Computed values

DFT (PBEsol) gives Ga3Mg3K2 (R3m, No. 160) a N(E) within ~0.2 eV of EF of 0.314 states/eV per atom.
rev-vdW-DF2 gives SnMoSe4 (P2/m) a V/N of 23.5 Å³ per atom.
PET-OMat-S (machine-learned potential) gives O3-VNaS2 (R-3m, No. 166) (remark: not the ground state) a V/N of 18.3 Å³ per atom. Measurements on VNaS2 (R3m) find a volume of 16.98 Å³/atom (diffraction).
DFT-LDA gives PtNiF6 (R-3, No. 148) ((0001) biaxial strain, ε = +0.75%) a relative change in the (0001) interplanar spacing of -0.730 %.
DFT-LDA gives TiVCN (R3m) a N(E) within ~0.2 eV of EF of 0.426 states/eV per atom and a Fermi-surface average of vF of 4.214 10⁵ m/s.
PBE+D3(BJ) gives InS (Fm-3m) a N(E) within ~0.2 eV of EF of 0.493 states/eV per atom.
r2SCAN+D3(BJ) gives sodium oxide (Fm-3m, No. 225) (sheared by +1.5% between the [001] and [110] axes) an average electron effective mass of 0.37 m_e.
DFT (PBE) predicts that BaHfS3 (P63/mmc) has a ρ_calc of 5.328 g/cm3, an avg. NN distance rNN of 2.728 Å, an a of 6.916 Å, a lattice parameter c of 6.200 Å and a Hf-site bond length averaged over the 6 nearest neighbours of 2.545 Å.